Computed values

* TaHfC2 (P4/mmm, No. 123): MACE-MPA-0 (machine-learned potential) shear modulus (Hill average) 230.5 GPa, Young's modulus (Hill average) 560.5 GPa, elastic constant C11 633.8 GPa, elastic constant C12 214.1 GPa, elastic constant C13 145.6 GPa, elastic constant C33 679.3 GPa; vs observed: TaHfC2 (alloy, Fm-3m): Young's modulus 523.8 GPa
* delafossite CoPdO2, (11-20)-oriented surface, film 8.4 angstroms in thickness: GGA-PBE work function 4.5 eV; vs observed: CoPdO2 (R-3m): work function 7.8 eV (single crystal, (0001) face, scanning tunnelling microscopy)
* TiSi, film, in (001) orientation,, approximately 10 Å thick, with V on the outermost Si sites: GGA-PBEsol density of states within about 0.2 eV of the Fermi level 0.872 states/eV per atom, spin polarisation near the Fermi level -1.63 %, largest spin moment on one atom 0.612 μB
* SnSiO4 (Pmmm): DFT-LDA computed band gap 1.7 eV
* GaP (C2/m, No. 12), neutral native P interstitial, -1% biaxial (11-20) strain, 36-atom supercell, Ga-rich conditions: GGA-PBE (remark: doubtful: it includes the strain energy of another functional's geometry) formation energy 4.0 eV
* ordered In0.5Al0.5Sb0.5As0.5 (P3m1, No. 156), neutral Al vacancy (next to 4 As), 36-atom simulation cell: DFT-LDA (remark: doubtful: the moment doesn't fit the electron count, so bands are partly filled on this k-mesh) net spin moment of the cell 1.889 μB, largest spin moment on one atom 0.351 μB
* Al5Cu3Rh2 (Cm, No. 8), (0 1 0)-oriented surface, film 8.2 angstroms in thickness: GGA-PBE mean distance to the nearest neighbour 2.485 Å, distance between the film's outermost nuclei 6.263 Å, shortest distance between two atoms 2.411 Å
* MoSTe (R3m, No. 160), two-dimensional structure, 5-layer: PET-OMat-S+D3(BJ) (machine-learned potential) cleavage energy 0.7 J/m²
* MgLi2Si (P-43m, No. 215): GGA-PBEsol lattice constant a 6.336 Å
* TiMnI6 (R3, No. 146): DFT-LDA (remark: doubtful: it includes the strain energy of another functional's geometry) formation energy -0.9 eV per atom
* Ta3Ge2Si4, (001) film, about 13 Å thick ({0001} on the underlying hexagonal axes), with Pt for the outermost Si: GGA-PBE computed band gap 0.0 eV
* CuPt-ordered GaAs0.5Sb0.5, (11-20)-oriented surface, film 6.3 angstroms in thickness: GGA-PBEsol surface energy 0.6 J/m²
* W2Hf2N5 (C2/m, No. 12), (0 1 0)-oriented surface, film 8.5 angstroms in thickness: GGA-PBEsol density of states within about 0.2 eV of the Fermi level 0.258 states/eV per atom
* L12 ScIr3 (Pm-3m), (111) surface, 6.7 Å film: r2SCAN meta-GGA work function 4.6 eV
* ordered TiSi0.75Ge0.25 (Fmmm, No. 69), neutral Si vacancy (next to 4 Si and 8 Ti), 32-atom simulation cell: LAK density of states within about 0.4 eV of the Fermi level 0.626 states/eV per atom
* Ti2ZrN3 (P-3m1, No. 164): GGA-PBE volume 10 Å³ per atom
* Hf5SiN8 (F-43m, No. 216), neutral Si antisite on the N site (next to 4 Hf), 28-atom simulation cell: DFT-LDA (remark: doubtful) net spin moment of the cell 0.003 μB, largest spin moment on one atom 0.000 μB
* Co4MoV (C2/m, No. 12): GGA-PBE formation energy 0.0 eV per atom
* β-PbO (Pbcm), Ga substituting for Pb, 1 in 16: r²SCAN+rVV10 (remark: doubtful: the result may have an error that comes from the set-up or the analysis) largest spin moment on one atom 0.086 μB
* SnCu2Ag, film, in (100) orientation,, thickness t ≈ 9 Å (ordered-cell indices), Al substitution at the outermost Sn sites: GGA-PBEsol work function 4.7 eV
* Al2InP2As (P3m1, No. 156), (11-20)-oriented surface, film 8.0 angstroms in thickness: GGA-PBEsol surface energy 0.8 J/m²
* zinc-blende SiGe (F-43m), (110) surface, 15.7 Å film, hydrogen-capped: HSE06@PBE computed smallest direct gap 1.525 eV
* Zn2CdHgS4 (P-42m): GGA-PBEsol volume 22 Å³ per atom
* ordered Hg0.8Zn0.2Se (R3m, No. 160), (11-20)-oriented surface, film 4.4 angstroms in thickness: GGA-PBE computed smallest direct gap 1.264 eV